First-principles data

compound & symmetry & case & method & remark & result & experiment \\
\hline
ordered Sc0.5Ga0.5N & P-4m2 & - & PBE0 & - & calculated electronic band gap 3.7 eV & - \\
copper(I) aluminate (CuAlO2) & P4mm & - & MACE-MPA-0 (machine-learned potential) & without LO-TO splitting & highest Γ-point phonon frequency 718 cm-1 & CuAlO2 (delafossite, R-3m): highest zone-centre phonon = 767 cm⁻¹ (powder, Raman spectroscopy) \\
Al2PAs & R3m & -0.5% uniaxial strain along [0001] & GW (G0W0 from PBE) & - & calculated min. direct gap 2.957 eV & - \\
intermetallic MnFe2 & P-3m1 & (0001) biaxial strain, ε = -1.5% & WC & - & net magnetization 1.7 μ_B/atom & - \\
ordered Al0.5In1.5O3 & R3 & +1.6% biaxial (0001) strain at constant perpendicular cell length & DFT (PBE) & - & calculated electronic band gap 1.4 eV & - \\
rubidium thallium bismuth chloride (Rb2TlBiCl6) & Fm-3m & - & DFT (PBEsol) & - & formation enthalpy -1.4 eV atom⁻¹ & - \\
rock-salt aluminum nitride & - & -3% biaxial (001) strain at constant perpendicular cell length & DFT (PBE) & - & lowest q = 0 optical phonon frequency ν_opt (minus sign if imaginary) 421.7 cm-1 & - \\
SnSi7C8 & P3m1 & -1.6% biaxial strain in the (0001) plane & GFN1-xTB (tight binding) & - & average volume per atom 11 Å³/atom & - \\
intermetallic CoPt2NiAl4 & I4mm & - & PET-OMat-S (machine-learned potential) & - & c44 89.88 GPa; νH 0.362; longitudinal sound velocity vl (polycrystalline) 4.856 km s⁻¹; S-wave velocity of the polycrystalline material 2.259 km s⁻¹; θD from elastic constants 318.8 K & - \\
intermetallic RuCoNi3Al5 & Amm2 & ε = +3% along [010], all other strain components zero & DFT (PBE) & - & average nearest-neighbor distance 2.508 Å; shortest center-to-vertex distance in the Ni coordination polyhedron 2.495 Å; distance from Ni to its farthest first-shell neighbor 2.974 Å & - \\
NiSrOTe & Cmcm & at 2 GPa & DFT (PBE) & - & average volume per atom 21 Å³/atom & - \\
ZB indium(III) phosphide & - & - & DFT (PBE) & - & average volume per atom 26 Å³/atom & volume = 25.27 Å³/atom (diffraction) \\
Pb3Ge2Se5 & R-3m & - & DFT (PBEsol) & - & average volume per atom 25 Å³/atom & - \\
intermetallic RuCuAl & F-43m & (111) biaxial strain, ε = -1.5% & PET-MAD-S 1.6 (machine-learned potential) & - & lowest q = 0 optical phonon frequency ν_opt (minus sign if imaginary) 206.3 cm-1 & - \\
ordered In0.75Ga0.25As & R3m & - & r2SCAN meta-GGA & - & formation enthalpy -0.4 eV atom⁻¹ & - \\
intermetallic Pd2AuAg & C2/m & - & vdW-DF-cx & - & calculated electronic band gap 0.0 eV & - \\
magnesium scandium platinum silicide (MgScPtSi) & P6_3mc & -3% [1-100] uniaxial strain & PET-MAD-S 1.6 (machine-learned potential) & - & strain-induced change in total energy 7.963 meV atom⁻¹; uniaxial stress σ (positive in tension) -4.958 GPa & - \\
NaLiAsPN4 & I-4 & - & GW (G0W0 from PBE) & - & calculated electronic band gap 5.6 eV & - \\
hafnium dioxide (HfO2) & Pnma & - & DFT (PBE) & - & lowest q = 0 optical phonon frequency ν_opt (minus sign if imaginary) 15.91 cm-1; average high-frequency dielectric constant 2.995; isotropically averaged refractive index n(λ → ∞) 1.731 & HfO2 (phase not stated): electronic permittivity = 4 (refractive index squared), refractive index = 1.95 (infrared) \\
ordered In0.8Ga0.2Sb & R3m & - & DFT (PBE) & - & average volume per atom 35 Å³/atom & - \\
VO2(B) & C2/m & - & DFT-LDA & - & average DOS within approximately ±0.4 eV of the Fermi level 0.501 states/eV per atom; DOS spin polarization near EF 63.28 %; maximum site-projected spin moment 0.771 μ_B & - \\
ordered InTe0.5Se0.25S0.25 & - & isolated sheet & DFT (PBE) & doubtful & electron affinity 4.4 eV & - \\
ruthenium cobalt silicide (RuCo2Si6) & P-3m1 & at 10 GPa & DFT (PBE) & - & lattice parameter a 3.737 Å; c 9.596 Å; crystallographic density Dx 5.545 g/cc; average nearest-neighbor distance 2.269 Å; shortest center-to-vertex distance in the Si coordination polyhedron 2.218 Å; distance from Si to its farthest first-shell neighbor 2.648 Å & - \\
In2GeSiO7 & Cm & - & DFT (PBEsol) & - & average volume per atom 12 Å³/atom & - \\